HSE06 predicts that ordered GeSe₀.₅S₀.₅ (space group P2₁/m) has a calculated least direct gap of 1.57 eV. When GeSe0.5S0.5 (alloy, Pnma) is measured, the smallest direct gap is 1.38 eV (polarised absorption and photoreflectance).
r2SCAN gives CuDy₂Rh (space group Fm-3m) a resistivity at 300 K of a square wire 8 nm wide in r2SCAN of 25.6 μΩ cm.
r2SCAN predicts that AuGaI₄ (space group I-4) has a density of 5.37 g/cm³ and a cohesive energy of 2.27 eV/atom.
PBEsol with the coupling to phonons predicts that PaSn4 (space group P4/mmm) has a Sommerfeld coefficient γ of 13.13 mJ/(mol K²).